Simulation summary

According to HISS, the (100) face of sodium magnesium indium selenide (NaMg2InSe4) (I-42m) (9.4 Å film) has a calculated band gap of 2.50 eV.
According to HSE12s, Zr3Pt2AuAl3 intermetallic (P-62m) has a calculated band gap of 0.00 eV.
According to HSE06 hybrid DFT, the (100) face of magnesium beryllium tin arsenide (MgBeSn2As4) (I-4) (8.7 Å film) has a calculated band gap of 1.10 eV.
According to HSE06 hybrid DFT, the (100) face of molybdenum cobalt phosphide (MoCoP) (Pnma) (5.7 Å film) has a calculated band gap of 0.00 eV.
At the HSE06 hybrid DFT level, the (110) face of yttrium bismuth selenide (Y5Bi4Se) (I4/m) (20.6 Å film) shows a calculated band gap of 0.00 eV.
At the r2SCAN meta-GGA level, LiPoO2Br (P2_1/m) shows a calculated band gap of 3.67 eV.
At the HSE06 hybrid DFT level, a thin film exposing the (100) face of calcium ruthenium phosphide (CaRuP) (about 12 Å thick (on the ordered crystal's own axes), with La for the outermost Ca) shows a calculated band gap of 0.00 eV.
According to r²SCAN+SOC, the (10-10) surface of Hf2TiAl3 (P63/mmc) (4.6 Å film) has a calculated band gap of 0.00 eV.
According to HSE12s, the (110) face of silver phosphide (Ag8P) (I4/mmm) (12.1 Å film) has a calculated band gap of 0.00 eV.
According to HSE06 hybrid DFT, In4Bi (C2/m) has a calculated band gap of 0.00 eV.
According to SOGGA, the (11-20) face of MoRhCo2 intermetallic (P3m1) (5.3 Å film) has a calculated band gap of 0.00 eV.
According to GGA-PBEsol, the Al2GaPAs2(010) surface (Imm2) (17.8 Å film) has a calculated band gap of 0.89 eV.
According to HSE06 hybrid DFT, the (11-20) face of Mg6Pd2Cu intermetallic (P-3m1) (9.1 Å film) has a calculated band gap of 0.00 eV.
At the HSE06 hybrid DFT level, the (110) surface of HfNbTi3C5 (I4mm) (6.6 Å film) shows a calculated band gap of 0.00 eV.
Experimentally, SnS2 (P-3m1) has an optical gap of 2.29 eV (300 K, piezoreflectance). At the HSE06@PBE level, tin sulfide (SnS2) (Fd-3m) shows a calculated band gap of 2.03 eV.
At the DFT-LDA level, the (0001) face of TaZn3 intermetallic (P6_3/mmc) (15.5 Å film) shows a calculated band gap of 0.00 eV.